Compound; Symmetry; Case; experiment; Theory; Calculated Eg (direct) [eV]
Pb2STe; R-3m; (11-20) surface, 4.4 Å film; -; HSEsol; 2.244
monoclinic GaTe; C2/m; -; band gap 1.66 eV (layered, 300 K); PBE+D3; 0.761
(11-20)-oriented Cd2IP surface; R3m; 6.5 Å film; -; HSE06@PBE; 2.361
wurtzite AlN; P6_3mc; -; band gap 6.2 eV (2H, direct); HSE06@PBE; 5.356
CuPt-ordered Ga2PAs; R3m; -; GaP0.5As0.5 (alloy, F-43m): smallest direct gap 2.04 eV (polycrystal, 1e+17 carriers per cm³, 300 K, electroreflectance); HSE06@PBE; 1.781
BiInSe2Te; R3m; sheet, 2 layers; -; DFT-HSE06; 0.815
(001)-oriented CaMoO4 surface; I4_1/a; 13.8 Å film; bulk CaMoO4 (I41/a): band gap 4.76 eV (single crystal, optical absorption edge); DFT-PBE; 3.248
(100)-oriented ordered Sn0.5Ge0.5O2 surface; Pmn2_1; 9.3 Å film; -; DFT-HSE06; 1.883
HfSSe; P-3m1; 2D sheet, 4 layers; -; PBE0@PBE; 3.170
ordered Ga0.5Al0.5N; Pmn2_1; -; -; DFT-PBE; 2.770
3R-MoS2; -; 2D sheet, 2 layers; -; DFT-r2SCAN; 1.792
(010)-oriented orthorhombic BaF2 surface; Pnma; 8.2 Å film; bulk BaF2 (Fm-3m): smallest direct gap 11.0 eV (far-UV reflectance); HSE06@PBE; 7.757
(11-20)-oriented ordered Cd0.5Zn0.5Se0.5Te0.5 surface; P3m1; 6.4 Å film; -; DFT-PBEsol; 1.831
(110)-oriented B2 ClK surface; -; 16.3 Å film; bulk ClK (Fm-3m): band gap 8.7 eV; PBE+D4; 4.283
(11-20)-oriented ordered Sn0.25Ge0.75 surface; P3m1; 6.2 Å film, hydrogen-capped; -; DFT-r2SCAN; 2.254
(100)-oriented ordered Hf0.5Zr0.5O2 surface; Cmmm; 13.7 Å film; -; HSE06@PBE; 5.627